Simulation summary

formula & symmetry & system & functional & remark & result & measured \\
\hline
BaSrSbCl & R3m, no. 160 & - & GGA-PBEsol & - & Debye characteristic temperature from elastic data 161.3 K & - \\
Ir-Pt compound Ir$_{5}$Pt & P4/mmm, no. 123 & - & GAM & without LO-TO splitting & highest Γ-point phonon frequency 202 cm^-1 & - \\
Nb$_{2}$Br$_{7}$Cl & Cm, no. 8 & - & r2SCAN+rVV10 & - & average distance from the Nb site to its 7 nearest neighbors 2.626 Å & - \\
SnHBr$_{3}$ & P6$_{3}$, no. 173 & - & HSE06+D3(BJ) & - & computed energy gap 4.39 eV & - \\
HI3 & P21/m & at 4.5 GPa & sX-LDA & - & computed energy gap 0.57 eV & - \\
Co2Pd3Fe & Pmm2 & -0.5% uniaxial strain along [001] & GGA-PBEsol & doubtful & longest Co bond length in the first coordination shell 2.875 Å & - \\
UCoGa5 & P4/mmm & - & HSE & - & V/N 16.6 Å^3/atom & volume = 17.24 Å³/atom (diffraction) \\
Sc-Pt-Cu-Al compound ScPtCuAl & F$\bar{4}$3m, no. 216 & - & r2SCAN+D3(BJ)-ATM & - & mean density of states in a window of roughly ±0.2 eV centred on E$_{F}$ 0.438 states/eV per atom; Fermi velocity averaged over the Fermi surface 5.919 10⁵ m/s & - \\